DFT results

MgZnInAl2 (I4mm) | HSE06 | computed energy band gap: 0.00 eV
tetragonal WCrIr<sub>6</sub> (P4/mmm) | r2SCAN | computed energy band gap: 0.00 eV
Sr2Cu3O5 (Cmmm), +2% biaxial strain in the (010) plane | HSE06 | computed energy band gap: 0.00 eV
monoclinic InBiSi<sub>2</sub>O<sub>7</sub> (C2) | B3PW91 | computed energy band gap: 4.98 eV
tetragonal HfFe<sub>6</sub>Ir (P4/mmm) | PBEsol+DMFT | computed energy band gap: 0.00 eV
monoclinic C<sub>16</sub>H<sub>6</sub>S<sub>6</sub> (C2/c), at 3 GPa | HSE06+D3(BJ) | computed energy band gap: 1.80 eV
stannite Cu<sub>2</sub>ZnSiTe<sub>4</sub> (I-42m) | B3LYP (remark: doubtful: the k-points may have missed a band edge, or a crossing of bands) | computed energy band gap: 1.46 eV; vs expt.: band gap = 1.47 eV (tetragonal)
rhombohedral AsCl<sub>3</sub> (arsenous chloride) (R-3) | GW (G0W0@PBEsol) | computed energy band gap: 6.38 eV
AgBiS (P1), at 8 GPa | vdW-DF-cx | computed energy band gap: 0.00 eV
Ta5Mo (P-3m1) | r2SCAN+rVV10 | computed energy band gap: 0.00 eV
monoclinic Na<sub>2</sub>SiN<sub>2</sub> (C2/m), on the lattice of Na2CN2 | PBEsol | computed energy band gap: 1.13 eV
trigonal InGa<sub>7</sub>Se<sub>5</sub>S<sub>3</sub> (P3m1), -3% biaxial strain in the (0001) plane | rev-vdW-DF2 | computed energy band gap: 1.36 eV
triclinic AuGaCl<sub>4</sub> (P-1), on the lattice of HgGaCl4 | HSEsol | computed energy band gap: 3.23 eV
monoclinic TaOBr<sub>2</sub>I (C2/m) | HSE06+D3(BJ) | computed energy band gap: 2.32 eV
trigonal VRu<sub>2</sub>NbN<sub>4</sub> (P3m1) | r2SCAN | computed energy band gap: 0.00 eV
Ti4Te3SeH4I4 (R3m) | r2SCAN+rVV10 | computed energy band gap: 1.00 eV
hexagonal Ba<sub>3</sub>Mg<sub>3</sub>In<sub>2</sub>Ga (P-62m), +3% biaxial strain in the (11-20) plane, other dimensions held | HSE03 | computed energy band gap: 0.00 eV
La2GeCl2 (R-3m), +2.4% biaxial strain in the (0001) plane, other dimensions held | MVS | computed energy band gap: 0.99 eV
tetragonal YPdAl<sub>5</sub> (P4/mmm), +1% uniaxial strain along [100] | PBEsol | computed energy band gap: 0.00 eV
C40 titanium disilicide (P6<sub>2</sub>22), +2% biaxial strain in the (10-10) plane, other dimensions held | MS-B86bl | computed energy band gap: 0.00 eV; vs expt.: unstrained TiSi2 (Fddd): band gap = 0 eV (a metal, no gap)
orthorhombic PbHg<sub>2</sub>S<sub>2</sub>Se (Cmc2<sub>1</sub>) | HSE06 | computed energy band gap: 2.13 eV
1T-PtSe2 (P-3m1), +1% uniaxial strain along [11-20] | M06-SX | computed energy band gap: 0.00 eV; vs expt.: PtSe2 (1T, P-3m1): band gap = 0.62 eV (film, bilayer, scanning tunneling spectroscopy)
Mg2TaN3 (C2/c), +0.75% uniaxial strain along [010] | PBEsol | computed energy band gap: 1.54 eV
Mg6Ag2Ga (P-3m1) | HSE06 | computed energy band gap: 0.00 eV
monoclinic TiSn<sub>3</sub>SSe<sub>7</sub> (Pm), -2.4% biaxial strain in the (001) plane, other dimensions held | LDA | computed energy band gap: 0.00 eV
Ba2Cu2Cd2Te5 (C2/m) | DD-RSH-CAM | computed energy band gap: 1.83 eV
trigonal In<sub>6</sub>P<sub>4</sub>AsSb (P3m1), -1% biaxial strain in the (0001) plane | LDA | computed energy band gap: 0.00 eV
orthorhombic CH<sub>3</sub>Cl (Cmc2<sub>1</sub>), at 1.5 GPa | HSE06+D3 | computed energy band gap: 7.31 eV
PdInSb4 (P4/mmm) | HSEsol | computed energy band gap: 0.00 eV
orthorhombic La<sub>4</sub>BiTe<sub>3</sub> (Cmmm) | HSE06 | computed energy band gap: 0.00 eV
tetragonal ordered Hf<sub>0.5</sub>Ti<sub>0.5</sub>Ag<sub>5</sub> (I4/mmm), +1% uniaxial strain along [001] | BEEF-vdW | computed energy band gap: 0.00 eV
trigonal ordered Ga<sub>0.875</sub>Al<sub>0.125</sub>Se (P3m1) | rSCAN | computed energy band gap: 1.40 eV